Computed values

compound; space group; functional; mean atomic volume [Å3/atom]; experiment
PbHfS3; #62; SevenNet-l3i5 (machine-learned potential); 24.8; volume 23.40 Å³/atom (diffraction)
zinc-blende SnC; F-43m; r²SCAN; 16.1; -
SnSi2O6; #5; GGA-PBE; 14.9; -
HfNb2Zr3Zn6; Cmm2; SevenNet-0 (machine-learned potential); 18.1; -
ordered In0.6Al0.4P0.2As0.8; #8; PET-OMAD-S (machine-learned potential); 25.4; -
Ba2Mg; #140; GGA-PBEsol; 47.5; -
AlInSb2; P-4m2; DFT-LDA; 30.8; -
wolframite-type scandium orthotantalate; -; GGA-PBE; 11.9; -
RuRh2CoAl4; #99; PET-OMat-S (machine-learned potential); 13.1; -
PbSiAs2; #160; SevenNet-0+D3(BJ) (machine-learned potential); 26.8; -
Ni3PtGeSi3; Pm; r²SCAN; 13.1; -
Sc2GeHfO7; Cm; r²SCAN; 13.5; -
CaBGeP; #129; MACE-MPA-0 (machine-learned potential); 18.6; -
LiC6; #191; r²SCAN; 8.4; -
ordered In0.5Ga0.5Se; #156; PBE+D3(BJ); 26.8; -
WAl4; #87; GGA-PBE; 15.5; -
KRbWCl6; F-43m; DFT-LDA; 23.6; -
NbMn; Cmmm; GGA-PBEsol; 14.0; -
MnP-type cobalt monoarsenide; -; GGA-PBE; 13.5; volume 13.52 Å³/atom (diffraction)
Hf2GeSi3N8; Cm; PET-MAD-S 1.6 (machine-learned potential); 10.4; -
ordered Mg0.5Hg0.25Zn0.25S; #6; GGA-PBEsol; 22.3; -
WMoIrCo4Cu; #6; PET-OMat-S (machine-learned potential); 12.4; -
ordered Sn0.5Ge0.5; #119; GGA-PBEsol; 29.2; -
Fe2Ni; P-3m1; GGA-PBEsol; 11.0; -